{"formula": "orthorhombic nickel germanide", "sg": "Pnma", "xc": "r2SCAN meta-GGA", "volume per atom [Å³/atom]": 13.3, "experiment": "volume = 13.40 Å³/atom (diffraction)"}
{"formula": "Sr2SnO4", "sg": "Pbam", "xc": "r2SCAN meta-GGA", "Sr RMS displacement per axis at 298 K [Å]": 0.076, "Sn RMS displacement per axis at 298 K [Å]": 0.063, "O RMS displacement per axis at 298 K [Å]": 0.080}